## KAgO₂ (potassium silver oxide) (C2/m)
DD-RSH-CAM results
theoretical energy band gap: 3.95 eV

## W₃Rh intermetallic (Pm-3m), with the lattice vectors of W₃Ag
hybrid DFT (HSE06) results
theoretical energy band gap: 0.00 eV

## Ti₂HgI₂Br₂ (C2/m)
hybrid DFT (HSE06) results
theoretical energy band gap: 0.53 eV

## chalcopyrite ZnSnAs₂
hybrid DFT (HSE06) results
theoretical energy band gap: 0.70 eV
experimental value: band gap = 0.7 eV

## Mg5S3SeTe (Imm2), +6.75% shear strain between [100] and [010]
hybrid DFT (HSE06) results
theoretical energy band gap: 2.54 eV

## CdS (cadmium sulfide) (R3m), (0001) biaxial strain, ε_∥ = +2.25%, ε_⊥ = 0
mBJ results
theoretical energy band gap: 2.55 eV
experimental value: unstrained CdS (wurtzite, P63mc): band gap = 2.42 eV (at Γ)

## Ba3Hf2SnO9 (P-3m1), on the lattice of Ba3Ti2SnO9
hybrid DFT (HSE06) results
theoretical energy band gap: 6.20 eV

## Mg₂PbSiBi₄ (I-4)
hybrid DFT (HSE06) results
theoretical energy band gap: 0.00 eV

## WFeCoSi (tungsten iron cobalt silicide) (F-43m)
hybrid DFT (HSE06) results
theoretical energy band gap: 0.00 eV

## γ-CuI (F-43m), at 2 GPa
r2SCAN+D3(BJ) results
theoretical energy band gap: 1.87 eV
experimental value: CuI (sphalerite, F-43m) at ambient pressure: band gap = 2.95 eV (298 K, direct)

## Nb₃Fe₃Ni₃In₂Ga (Imm2)
DFT (LDA) results
theoretical energy band gap: 0.00 eV

## Ba₃In₂As₃P (C2), at 2 gigapascals
GLLB-SC results
theoretical energy band gap: 1.99 eV

## rutile SnO2 (P42/mnm)
hybrid DFT (HSE06) results
theoretical energy band gap: 2.93 eV
experimental value: band gap = 3.6 eV (300 K, optical)

## AgTeO (P1), (001) plane strained biaxially by -1%
hybrid DFT (HSE06) results
theoretical energy band gap: 1.22 eV

## Ca₂AuPd intermetallic (P4/mmm)
BLYP results
theoretical energy band gap: 0.00 eV

## Ba₆SrCa₂Zn₃ intermetallic (Cmm2), (001) plane strained biaxially by +3%
DFT (PBEsol) results
theoretical energy band gap: 0.00 eV

## stannite Cu₂MnSnS₄ (I-42m)
BEEF-vdW results
theoretical energy band gap: 0.00 eV
experimental value: band gap = 1.59 eV (stannite, direct)

## InAsSSe₃ (P1)
hybrid DFT (HSE06) results
theoretical energy band gap: 2.27 eV

## FrK₂F₃ (francium potassium fluoride) (P-3m1), uniaxially strained by +1.2% along [0001]
hybrid DFT (HSE06) results
theoretical energy band gap: 7.05 eV

## Li₂ZnBr₃Cl (Cm)
DFT (PBEsol) results
theoretical energy band gap: 3.69 eV

## Pb7Sn3 (C2/m), +2% biaxial strain in the (001) plane, other dimensions held
DFT (LDA) results
theoretical energy band gap: 0.00 eV

## Zr₂Au intermetallic (I4/mcm)
mTASK results
theoretical energy band gap: 0.00 eV

## Y2AlGaO4S2 (I4mm)
DFT (r2SCAN) results
theoretical energy band gap: 3.09 eV

## SrZn₂Ga intermetallic (R-3m)
HISS results
theoretical energy band gap: 0.00 eV